Calculated properties

compound  space group  case  theory  remark  orientationally averaged effective hole mass (harmonic average) [m_e]  expt.
KAu2AsO4  I222  -  PBEsol+U+D3(BJ)  doubtful: the gap is so narrow that the bands may be inverted  0.752  -
trigonal PbAs2O6  P-31m  -  GGA-PBEsol  -  0.611  -
chalcopyrite copper gallium ditelluride  I-42d  -  GGA-PBEsol  -  0.115  CuGaTe2 (I-42d): hole mass 0.65 m_e (powder, doped, 300 K, density-of-states mass from measured Seebeck and Hall data)
orthorhombic C4H6O2  Fdd2  at p = 2 GPa  r²SCAN  -  3.714  -